Ti$_5$Ir (space group Cmmm) / PET-OMAD-S (machine-learned potential) / min. optical phonon freq. at Γ (imag. as negative) 59.93 cm⁻¹
V$_3$W$_2$Al (space group P4/mmm) / DFT-HSE06 (remark: without LO-TO splitting) / highest optical phonon frequency at Γ 354 cm⁻¹
Heusler FeCo$_2$Ge, +2% biaxial strain in (001), no Poisson relaxation / mBEEF / net magnetic moment μ 1.50 μB/atom; vs measured: unstrained FeCo2Ge (Fm-3m): saturation moment per atom = 1.42 μB (polycrystal, saturation magnetisation at 5 K)
MoTlOCl$_4$ (space group C2), uniaxial [001] strain of +2% / r²SCAN+rVV10 / atomic volume 23.6 Å³/atom